First-principles data

[r2SCAN] CsB2VO6 (space group Pmn21): maximum site-projected spin moment = 0.000 μ_B
[PBEsol] ordered Sn0.5Si0.5O2 (space group P21), uniaxially strained by +0.75% along [001]: calculated direct gap E_g,dir = 3.124 eV
[AM05] Rb3CrBr6 (space group I4/mmm): net spin moment = 0.3 μ_B/atom
[PBE] intermetallic La5Ni6In11 (space group Cmmm): ΔE_f = -0.4 eV/atom
[PBE] Cr4MnSi3 (chromium manganese silicide) (space group I4/mcm): a-axis lattice constant = 5.992 angstrom, unit cell dimension c = 10.87 angstrom
[PBEsol] NaNbO3 (sodium niobate) (space group Amm2): mean atomic volume = 12 Å3/atom [experiment: NaNbO3 (Pbcm): volume = 11.88 Å³/atom (diffraction)]
[vdW-DF] rock-salt zirconium nitride (space group Fm-3m), under biaxial strain of +1.5% in the (110) plane (remark: without LO-TO splitting): highest Γ-point phonon frequency = 452 cm^-1
[PBEsol] TaNb5N6 (space group P-6m2): calculated bandgap energy = 0.0 eV